Computed values

[DFT-PBEsol] wurtzite ZnTe: incompressibility = 50 GPa [experimental value: ZnTe (F-43m): bulk modulus = 50.9 GPa]
[PET-MAD-S 1.6+D3(BJ) (machine-learned potential)] α-Mg3Sb2, -1% strain applied along the [11-20] axis: atomic volume = 25 Å3/atom [experimental value: unstrained Mg3Sb2 (P-3m1): volume = 26.18 Å³/atom (diffraction)]
[HSE06@PBE] hexagonal La2O2S (P-3m1), at a pressure of 8 GPa: computed VBM–CBM gap = 4.5 eV
[PET-OMat-S (machine-learned potential)] tetragonal Li2CN2 (I4/mmm) (remark: without LO-TO splitting): highest phonon wavenumber at q = 0 (without LO–TO splitting) = 2042 cm^-1 [experimental value: highest zone-centre phonon = 2035 cm⁻¹ (powder, diffuse-reflectance FTIR)]
[DFT-PBEsol] Ag2SiO3 (Cmcm) (remark: doubtful): ⟨ε_∞⟩ = 4.588, direction-averaged n(0) = 2.142
[DFT-PBEsol] tetragonal TiNbC2 (P4/mmm), m/n superlattice, m = 1, n = 1: density = 6.516 g/cm3, average nearest-neighbor distance = 2.187 Å, cell length a = 3.099 Å, lattice constant c = 4.373 Å, mean nearest-neighbour (NN) distance of titanium for a coordination number of 6 = 2.190 Å, mean nearest-neighbour (NN) distance of niobium for a coordination number of 6 = 2.190 Å
[PET-MAD-S 1.6 (machine-learned potential)] trigonal TaSiC2 (P3m1): incompressibility = 211 GPa
[DFT (LDA)] CaPbF6 (Fm-3m): formation enthalpy = -2.9 eV per atom